Calculated properties

## orthorhombic IrCoZn6 (Pmm2)
r2SCAN+rVV10+SOC results
density of states within about 0.4 eV of the Fermi level: 0.413 states/eV per atom

## cubic UNi4In (F-43m), substitutional lead on the indium site (PbIn), 1 in 4
DFT-r2SCAN results
density of states within about 0.4 eV of the Fermi level: 1.030 states/eV per atom
largest spin moment on one atom: 1.569 μB

## tetragonal Pt3Cu2 (P4/m), neutral copper vacancy (VCu), 30-atom cell
DFT-HSE06 results
density of states within about 0.4 eV of the Fermi level: 0.587 states/eV per atom

## monoclinic Sr7In3O2 (P2/m), substitutional tin on the indium site (SnIn) (next to 2 In and 10 Sr), 1 in 6
DFT (LDA) results
density of states within about 0.4 eV of the Fermi level: 0.401 states/eV per atom

## cubic RuFeCoGa (F-43m)
DFT (LDA) results
density of states within about 0.4 eV of the Fermi level: 0.870 states/eV per atom
spin polarisation near the Fermi level: 19.72 %
largest spin moment on one atom: 2.680 μB

## monoclinic In4GaTe3Se2 (Cm), neutral selenium vacancy (VSe) (next to 3 Ga and 3 In), 30-atom cell
DFT-HSE06 results
density of states within about 0.4 eV of the Fermi level: 0.310 states/eV per atom

## Zr2Ru12Si7 (P-6)
r2SCAN+SOC results
density of states within about 0.4 eV of the Fermi level: 0.765 states/eV per atom

## Ti6O7 (C2/m), Se substituting for O (site 3 of 4), 1 in 14
DFT-PBEsol results
density of states within about 0.4 eV of the Fermi level: 0.403 states/eV per atom

## HfNi6Ga6 (C2/m), Ge substituting for Ga (site 3 of 3), 1 in 12
r2SCAN+SOC results
density of states within about 0.4 eV of the Fermi level: 0.577 states/eV per atom

## tetragonal V5W4 (I4/mmm)
DFT-PBEsol results
density of states within about 0.4 eV of the Fermi level: 1.012 states/eV per atom

## tetragonal EuFe2Si2 (I4/mmm), substitutional chromium on the iron site (CrFe), 1 in 10
DFT-r2SCAN results
remark: doubtful
density of states within about 0.4 eV of the Fermi level: 1.443 states/eV per atom
spin polarisation near the Fermi level: 55.09 %
net spin moment of the cell: 40.87 μB
largest spin moment on one atom: 6.742 μB

## trigonal Fe2Si (diiron silicide) (P-3m1), substitutional titanium on the iron site (TiFe) (next to 2 Fe and 6 Si), 1 in 24
DFT-PBEsol results
density of states within about 0.4 eV of the Fermi level: 0.684 states/eV per atom
spin polarisation near the Fermi level: 9.44 %
net spin moment of the cell: 24.65 μB
largest spin moment on one atom: 2.573 μB

## Ti4N2AsSb (P-6m2), Si substituting for As, 1 in 4
OFR2 results
density of states within about 0.4 eV of the Fermi level: 0.542 states/eV per atom

## tetragonal ordered Zr0.25Ti0.75N (I4/mmm)
DFT (LDA) results
density of states within about 0.4 eV of the Fermi level: 0.439 states/eV per atom

## AlB2-type ZrB2 (P6/mmm), Pb substituting for Zr, 1 in 8
BLYP results
density of states within about 0.4 eV of the Fermi level: 0.152 states/eV per atom

## tetragonal Ti3Mo2Ni (P4/mmm), neutral molybdenum vacancy (VMo), 24-atom cell
DFT-PBEsol results
density of states within about 0.4 eV of the Fermi level: 1.071 states/eV per atom

## tetragonal Ta4Mo3 (I4/mmm), neutral tantalum vacancy (VTa) (8-fold site), 35-atom cell
DFT-PBEsol results
density of states within about 0.4 eV of the Fermi level: 0.913 states/eV per atom

## trigonal Mn3Se4Te2 (P3m1), neutral selenium vacancy (VSe) (site 1 of 4), 36-atom cell
DFT (LDA) results
density of states within about 0.4 eV of the Fermi level: 0.438 states/eV per atom
spin polarisation near the Fermi level: 42.79 %
net spin moment of the cell: 38.41 μB
largest spin moment on one atom: 3.975 μB

## monoclinic ordered Sn0.5Ge0.25Si0.25 (Cm), neutral tin vacancy (VSn) (next to 3 Ge and 1 Sn), 24-atom cell
optB88-vdW results
density of states within about 0.4 eV of the Fermi level: 0.192 states/eV per atom

## hexagonal TiPdGe (P-62m), substitutional hafnium on the titanium site (HfTi), 11.1% Hf
optB88-vdW results
density of states within about 0.4 eV of the Fermi level: 0.619 states/eV per atom

## orthorhombic Cu2GeTe3 (copper germanium telluride) (Imm2)
DFT-PBEsol results
density of states within about 0.4 eV of the Fermi level: 0.235 states/eV per atom

## monoclinic MnAsSe (P2_1/c)
DFT-PBEsol results
density of states within about 0.4 eV of the Fermi level: 0.602 states/eV per atom
spin polarisation near the Fermi level: -57.34 %
shear modulus (Hill average): 87.17 GPa
Young's modulus (Hill average): 213.1 GPa
largest spin moment on one atom: 1.109 μB
Poisson's ratio (Hill average): 0.222

## trigonal Sc5Te3 (P-31m)
TM results
density of states within about 0.4 eV of the Fermi level: 0.870 states/eV per atom

## cubic Sr2InSn (Fm-3m), neutral tin vacancy (VSn), 32-atom cell
DFT-HSE06 results
density of states within about 0.4 eV of the Fermi level: 0.528 states/eV per atom

## rhombohedral TiW3 (R-3m)
DFT-PBEsol results
density of states within about 0.4 eV of the Fermi level: 0.815 states/eV per atom

## hexagonal Ti3Ni13 (P-6m2)
DFT-PBEsol results
density of states within about 0.4 eV of the Fermi level: 1.080 states/eV per atom
spin polarisation near the Fermi level: -20.99 %
largest spin moment on one atom: 0.590 μB

## trigonal LaPtSn (P31m), neutral tin vacancy (VSn), 27-atom cell
DFT-r2SCAN results
density of states within about 0.4 eV of the Fermi level: 0.433 states/eV per atom

## orthorhombic SnSTe (Imma)
DFT-PBEsol results
density of states within about 0.4 eV of the Fermi level: 0.269 states/eV per atom

## monoclinic UFe4Al8 (C2/m)
DFT-PBEsol results
density of states within about 0.4 eV of the Fermi level: 0.961 states/eV per atom
spin polarisation near the Fermi level: 22.11 %
largest spin moment on one atom: 1.307 μB
experiment: UFe4Al8 (I4/mmm): ordered moment = 1.08 μB (single crystal, for Fe, 4.2 K, single-crystal neutron diffraction)

## hexagonal BaAg4Zn (P-6m2)
r2SCAN+SOC results
density of states within about 0.4 eV of the Fermi level: 0.383 states/eV per atom

## tetragonal ScHfZnIn (P4mm)
DFT-HSE06 results
density of states within about 0.4 eV of the Fermi level: 0.464 states/eV per atom

## tetragonal SrPdAgGe2 (I-4m2), substitutional zinc on the palladium site (ZnPd), 1 in 5
DFT-r2SCAN results
density of states within about 0.4 eV of the Fermi level: 0.386 states/eV per atom